Crystal  Symmetry  System  lab value  Method  Remark  Result
K2Cu3Se4O12  P-1  neutral O vacancy (site 3 of 6), 42-atom cell  -  r2SCAN+D4  doubtful: the moment doesn't fit the electron count, so bands are partly filled on this k-mesh  net spin moment of the cell 5.733 μB; largest spin moment on one atom 0.697 μB
CoAl5  P-3m1  -  -  MACE-MPA-0 (machine-learned potential)  -  volume 15.0 Å³/atom
Au₆Ag₅Sn(010)  C2/m  film 8.7 angstroms in thickness  -  r2SCAN  -  density of states within about 0.2 eV of the Fermi level 0.309 states/eV per atom
In4AlN5  Cm  (010) surface, 5.1 Å film  -  HISS  -  electron affinity 4.05 eV
clinopyroxene MgGeO3  C2/c  Zn substituting for Mg (site 1 of 2), 1 in 8  undoped MgGeO3 (Pbca): optical gap 5.68 eV (polycrystal, 295 K, diffuse reflectance)  HSE06  -  theoretical widest gap near the Fermi level 4.507 eV; theoretical gap between filled and empty levels 4.507 eV
AgCu₆(010)  Immm  film 5.2 angstroms in thickness  -  r2SCAN  -  density of states within about 0.2 eV of the Fermi level 0.337 states/eV per atom
CsO₃Cl(112̄0)  R3m  film 9.5 angstroms in thickness  -  r2SCAN+rVV10  -  theoretical band gap 5.87 eV
BaZrN₂  -  (100)-oriented slab, around 10 Å in thickness  -  r2SCAN  -  electron affinity 1.12 eV